Simulation summary

rev-vdW-DF2 run on Heusler Ni2TiIn finished: volume per atom = 14.1 Å3/atom
r²SCAN0 run on rock-salt SrS in Fm-3m finished: highest vibrational frequency at Γ including longitudinal-transverse optical splitting = 295 cm^-1, Γ-point LO phonon wavenumber = 295 cm^-1; vs expt.: zone-centre LO phonon = 282 cm⁻¹
vdW-DF3-opt2 run on delafossite PdCrO2 finished: unit-cell edge length a = 2.887 Å, lattice parameter c = 18.316 Å; vs expt.: a = 2.923, c = 18.093 Å (delafossite, 300 K, hexagonal setting, synchrotron X-ray powder diffraction)
PBE+D3 run on C15 GdFe2 finished: Gd spin moment = 7.25 Bohr magnetons, Fe spin moment = 1.86 Bohr magnetons
r2SCAN run on inverse spinel MgFe2O4 in Imma finished: Fe spin moment = 3.79 Bohr magnetons; vs expt.: MgFe2O4 (spinel, Fd-3m): ordered moment = 3.89 μB (for Fe, Fe3+ on tetrahedral A site, 14 mol% Mg on A sites, neutron diffraction)
revPBE+D3 run on goslarite (ZnSO4·7H2O) finished: calculated lowest direct bandgap = 5.12 eV
BEEF-vdW run on MnGa4 in Im-3m finished: unit-cell edge length a = 5.658 Å; vs expt.: a = 5.596 Å (cubic PtHg4 type, 300 K, powder X-ray diffraction)
revPBE+D3 run on K2SO4 in Pnma (remark: the highest polar mode's) finished: transverse optical phonon frequency at the Γ point = 1113 cm^-1
BLYP run on L21 Pd2ZrIn finished: enthalpy of formation = -0.64 eV atom⁻¹
optB86b-vdW run on Fe2GeO4 in Fd-3m finished: volume per atom = 10.6 Å3/atom; vs expt.: volume = 10.63 Å³/atom (diffraction)
PET-OMat, Reuss's bound at 300 K, on a structure that the potential relaxed and DFT didn't run on GdAl2 in Fd-3m finished: bulk modulus B_0 = 71 GPa; vs expt.: bulk modulus = 78 GPa
HSE06 run on XA-type Fe2CoSi (remark: in its own antiferromagnetic order) finished: net magnetic moment μ = 0.00 μB/atom; vs expt.: saturation moment per atom = 1.22 μB (polycrystal, 5 K, SQUID magnetometry at 5 T)